Calculated properties

* t-ZrO2, +1.5% shear strain between [100] and [001]: DFT-r2SCAN (remark: without LO-TO splitting) top optical phonon 648 cm⁻¹ [experiment: unstrained ZrO2 (tetragonal, P42/nmc): highest zone-centre phonon = 648 cm⁻¹ (powder, Raman spectroscopy)]
* Sc3InN4 in Pmmm, +2.4% biaxial strain in the (010) plane: DFT-PBEsol (remark: without LO-TO splitting) top optical phonon 570 cm⁻¹
* LuCuO2 in P63/mmc, -1.5% biaxial strain in the (10-10) plane, other dimensions held: r2SCAN+D3(BJ)-ATM (remark: without LO-TO splitting) top optical phonon 788 cm⁻¹
* SrSb in Immm: vdW-DF3-opt2 (remark: without LO-TO splitting) top optical phonon 162 cm⁻¹
* Li2CaMgBr4Cl2 in P1, -1% uniaxial strain along [010]: DFT-r2SCAN (remark: without LO-TO splitting) top optical phonon 294 cm⁻¹
* ZrSn2S3Se3 in P3m1, on the lattice of ZrPt2S3Se3: rVV10 (remark: without LO-TO splitting) top optical phonon 336 cm⁻¹
* In3SbSe2 in I4/mmm, +0.8% uniaxial strain along [110]: DFT-r2SCAN (remark: without LO-TO splitting) top optical phonon 154 cm⁻¹
* BaAg2Ga2 in I4/mmm: DFT-r2SCAN (remark: without LO-TO splitting) top optical phonon 181 cm⁻¹